DFT results

[vdW-DF-C09] Ag2Cu (space group P4/mmm), neutral N interstitial, 24-atom cell, Ag-rich (remark: doubtful: it includes the strain energy of another functional's geometry): defect formation energy = 1.17 eV
[DFT-r2SCAN] AlBiO4 (space group Cmmm, no. 65), (100) facet, 6.5 Å film: surface energy = 1.51 J/m2
[DFT-PBEsol] beta-YF3-type ytterbium trifluoride, point defect Br(F) (2-fold site), 1 in 24 (remark: doubtful): lattice constant a = 6.190 Å, lattice constant b = 6.774 Å, lattice constant c = 4.753 Å
[DFT-PBEsol] LaAuAgGe2 (space group I-4m2, no. 119): elastic constant C33 = 153.6 GPa, elastic constant C44 = 57.57 GPa, Poisson's ratio (Hill average) = 0.299
[vdW-DF-cx] Au3Cu, thin (0001)-oriented layer, about 12 Å thick ({0001} on the underlying hexagonal axes), with Pd for the outermost Au: density of states within about 0.2 eV of the Fermi level = 0.430 states/eV per atom
[DFT-PBEsol] Ni3Sn-type Ti3In: volume = 17.5 Å³/atom
[SCAN+rVV10] Ba2Ga3Si (space group Fmmm, no. 69), point defect V(Ga)^0 (site 1 of 2), 24-atom cell: density of states within about 0.4 eV of the Fermi level = 0.536 states/eV per atom
[TASK] zinc-blende beryllium polonide, (110) facet, 10.3 Å film: electron affinity = 2.64 eV
[HSEsol] Ca2NiWO6 (space group P21/c), (010) surface, 11.0 Å film: net moment = 0.20 μB/atom
[DFT-r2SCAN] Hf4FePt (space group P4/mcc, no. 124): density of states within about 0.4 eV of the Fermi level = 0.935 states/eV per atom
[DFT-HSE06] Ca3Pd2Sn3 (space group C2/m, no. 12): calculated band gap = 0.00 eV
[DFT-PBEsol] V4Rh4Co (space group I4/mmm, no. 139), (001) facet, 7.3 Å film: work function = 4.56 eV
[DFT-PBEsol] SrAuGa2Sn (space group Imm2, no. 44), (010) facet, 9.3 Å film (remark: doubtful): density of states within about 0.2 eV of the Fermi level = 0.461 states/eV per atom
[HISS] aragonite (calcium carbonate), (001) facet, 7.9 Å film: calculated smallest direct gap = 6.335 eV
[BEEF-vdW] Ti5As2S (space group Pbam), O substituting for S, 1 in 4 (remark: doubtful: it includes the strain energy of another functional's geometry): substitution energy = -1.83 eV
[DFT-r2SCAN] Mg5AgZn2 (space group Fmmm), Al substituting for Zn, 1 in 8 (remark: doubtful): substitution energy = 0.54 eV
[TM] Rh7Ni2 (space group P-31m, no. 162): density of states within about 0.4 eV of the Fermi level = 1.512 states/eV per atom, spin polarisation near the Fermi level = -1.66 %, largest spin moment on one atom = 0.650 μB
[r²SCAN+rVV10] SnGeBi2Te5 (space group R3m, no. 160), point defect Ge(Sn)^0, 36-atom cell, from the pure elements: defect formation energy = 0.48 eV
[MEAM (force field)] Ti5V7 (space group P-3m1, no. 164): bulk modulus = 146 GPa
[DFT-PBEsol] TaCo2 (space group Fd-3m, no. 227), point defect Pd(Ta), 1 in 8: substitution energy = 0.21 eV
[SevenNet-l3i5 (machine-learned potential)] MnCo5Zn2 (space group I4/mmm), (100) surface, 8.0 Å film: surface energy = 1.24 J/m2
[DFT-r2SCAN] MnNi2S6 (space group C2/m), sheet, 2 layers: electron affinity = 5.60 eV
[r²SCAN+SOC] Sr2Pt4Zn3In (space group P-4m2, no. 115), point defect V(Sr)^0, 30-atom cell: density of states within about 0.4 eV of the Fermi level = 0.310 states/eV per atom
[PET-OMat-S (machine-learned potential)] HfAu2In (space group Fm-3m), Sn substituting for In, 1 in 8: substitution energy = 0.44 eV
[r²SCANh] cuprite (dicopper oxide): calculated widest gap near the Fermi level = 1.691 eV, calculated gap between filled and empty levels = 1.691 eV; vs measured: band gap 2.17 eV (cuprite)
[DFT-HSE06] MgZrN2, (001) film, about 11 Å thick ({11-20} on the underlying hexagonal axes), with Cd for the outermost Mg: calculated smallest direct gap = 2.412 eV
[DFT-r2SCAN] TiIrCoAl (space group F-43m, no. 216), point defect Cu(Ir), 1 in 8: lattice constant a = 5.992 Å, mean distance from the doped site to its 8 nearest neighbours = 2.595 Å, change in volume per atom = 0.045 %
[DFT-HSE06] Ba2BiNbO6 (space group C2/c, no. 15), point defect Ca(Ba) (site 2 of 2), 1 in 8: substitution energy = -0.07 eV
[DFT-r2SCAN] Zn8SSeTe6 (space group Pmm2, no. 25), point defect Te(Zn)^0 (next to 1 S and 3 Te), 32-atom cell, from the pure elements: defect formation energy = 3.52 eV
[optB86b-vdW] Na3Ba3AsSb2 (space group P-62m), (10-10) surface, 21.6 Å film: electron affinity = 2.55 eV
[HSE03] RuCoNi (space group I4mm, no. 107), (100) facet, 10.2 Å film: work function = 4.24 eV
[rVV10] ordered PtS1.25Te0.75 (space group Pm, no. 6), 2D form, 1 layer: cleavage energy = 0.59 J/m2